## Ta3MoCo2 (Fmm2)
PET-OMat-S (machine-learned potential) results
atomic volume: 15.2 Å^3/atom

## MgCo (P4/mmm)
DFT (LDA) results
remark: without LO-TO splitting
ω<sub>max</sub>(Γ): 314 cm-1

## ordered Ga<sub>0.6</sub>In<sub>0.4</sub>As<sub>0.8</sub>Sb<sub>0.2</sub> (Cm)
SevenNet-0 (machine-learned potential) results
remark: without LO-TO splitting
ω<sub>max</sub>(Γ): 214 cm-1

## CsCo<sub>2</sub>P<sub>2</sub> (I4/mmm), ε_[001] = -1.6%, uniaxial
GAM results
density of states within about 0.2 eV of the Fermi energy: 0.663 states/eV per atom
E<sub>strained</sub> − E<sub>unstrained</sub>: 1.297 meV atom⁻¹
uniaxial stress (tension positive): -1.116 GPa

## TeO<sub>2</sub> (Fdd2), under an applied pressure of 5 GPa
DFT-r2SCAN results
theoretical direct gap E<sub>g</sub>,dir: 4.330 eV
measured: TeO2 (alpha-TeO2 (paratellurite), P41212) at ambient pressure: smallest direct gap 3.79 eV (powder, diffuse reflectance spectroscopy)

## TiAs2S6 (R3), -1.5% biaxial strain in the (0001) plane
PET-OMAD-S+D3(BJ) (machine-learned potential) results
remark: without LO-TO splitting
ω<sub>max</sub>(Γ): 416 cm-1

## Sc2GaAlN4 (P4/mmm), at 4.5 GPa
DFT-HSE06 results
(V − V<sub>0</sub>)/V<sub>0</sub>: -1.891 %

## zinc-blende SiGe (F-43m), at 6 GPa
DFT-r2SCAN results
modulus of rigidity (Hill average): 67.75 GPa
polycrystalline Young's modulus (Hill): 168.6 GPa
elastic stiffness coefficient c<sub>11</sub>: 175.3 GPa
elastic stiffness coefficient c<sub>12</sub>: 76.89 GPa
elastic stiffness coefficient c<sub>44</sub>: 83.90 GPa